Crystal & Space group & System & Functional & Remark & Total magnetic moment per atom [μB/atom] & measured \\
\hline
Cs$_{2}$MnSe$_{2}$ & Ibam, orthorhombic & - & WC & - & 1.00 & - \\
AlFe$_{2}$O$_{4}$ spinel & - & - & r2SCAN meta-GGA & - & 1.29 & - \\
Co$_{2}$O$_{4}$Si & Fd$\bar{3}$m, cubic & - & AM05+U & - & 0.86 & - \\
Cl$_{2}$Co$_{2}$O$_{5}$Sr$_{3}$ & I4/mmm, tetragonal & -1.5% uniaxial deformation along [110] & PBE+D3(BJ) & doubtful & 0.25 & - \\
TiNiCuAl & P4mm & - & LAK & - & 0.30 & - \\
BaCaFeNbO$_{6}$ & F$\bar{4}$3m, cubic & - & GGA-PBE & not the ground state; doubtful & 0.50 & - \\
S$_{9}$SeSn$_{4}$V & P3m1, trigonal & under biaxial strain of -1.2% in the (0001) plane & DFT-LDA & - & 0.07 & - \\
HfZr2VN4 & Pmm2 & spins ferromagnetic & DFT-LDA & - & 0.08 & - \\
BiFeSbTe$_{4}$ & - & 2D sheet & GGA-PBEsol & - & 0.55 & - \\
CrGe$_{3}$La & P6$_{3}$/mmc, hexagonal & +3% axial strain along [11$\bar{2}$0] at fixed cross-section & r2SCAN meta-GGA & - & 0.37 & unstrained CrGe3La (hexagonal, P63/mmc): saturation moment per atom = 0.25 μB \\
FeCo3PdNi3 & P-4m2 & +2.4% uniaxial strain along [001] & DFT-LDA & - & 1.20 & - \\
CuF$_{11}$MnZr$_{2}$ & C2/m, monoclinic & - & r2SCAN meta-GGA & - & 0.33 & - \\
ScVZn$_{2}$ & P4/mmm, tetragonal & - & GGA-PBEsol & - & 0.39 & - \\
Fe$_{2}$Ni & C2/m, monoclinic & - & GGA-PBE & - & 1.89 & - \\
CoO$_{6}$Ta$_{2}$ & C2/m, monoclinic & under biaxial strain of -0.8% in the (001) plane & GGA-PBEsol & - & 0.33 & - \\
Br$_{5}$Cr$_{2}$I & - & 2D sheet, biaxial in-plane strain ε = +2% & r2SCAN+rVV10 & - & 0.75 & - \\
CoO$_{5}$V$_{2}$ & Cc, monoclinic & - & r2SCAN meta-GGA & - & 0.62 & - \\
HfO$_{6}$SrTi$_{2}$ & R32, rhombohedral & under 3 GPa & r2SCAN meta-GGA & - & 0.19 & - \\
Zr2V3C2N3 & I4mm & on the lattice of Zr2Nb3C2N3 & GGA-PBE & - & 0.17 & - \\
CoMnNi$_{3}$Pt$_{3}$ & P$\bar{4}$m2, tetragonal & under biaxial strain of -2.25% in the (001) plane & WC & - & 0.01 & - \\
BaPbRu2O6 & P4/mmm & - & r2SCAN meta-GGA & doubtful & 0.42 & - \\
Br$_{3}$La$_{3}$Mn & Pm$\bar{3}$m, cubic & - & GGA-PBEsol & not the ground state & 0.44 & - \\
Cl$_{6}$CrV & R3, rhombohedral & - & rev-vdW-DF2 & - & 0.12 & - \\
Cu$_{3}$NiPt & R3m, rhombohedral & under biaxial strain of +2% in the (0001) plane & DFT-LDA & - & 0.07 & - \\
Ca$_{2}$CrHfO$_{6}$ & Pm, monoclinic & - & r2SCAN meta-GGA & - & 0.20 & - \\
InCr3O4Cl4 & - & sheet, -1.5% biaxial strain in its plane & GGA-PBEsol & - & 0.75 & - \\
Ta5Cr3Al2C6 & P3m1 & - & GGA-PBE & doubtful & 0.31 & - \\
Ag$_{2}$GaTb & Fm$\bar{3}$m, cubic & -2.4% uniaxial deformation along [001] & GGA-PBEsol & - & 1.49 & - \\
CrF$_{3}$ & R$\bar{3}$c, rhombohedral & under biaxial strain of +3.6% in the (0001) plane & r2SCAN meta-GGA & - & 0.75 & - \\
HgMn$_{7}$O$_{12}$ & R$\bar{3}$, rhombohedral & - & r2SCAN meta-GGA & - & 1.35 & - \\
Au$_{6}$Ni$_{2}$Sn$_{3}$Sr$_{3}$ & C2/m, monoclinic & - & GGA-PBE & - & 0.00 & - \\
Ba$_{2}$FeNbO$_{6}$ & P4/mmm, tetragonal & - & r2SCAN meta-GGA & - & 0.47 & - \\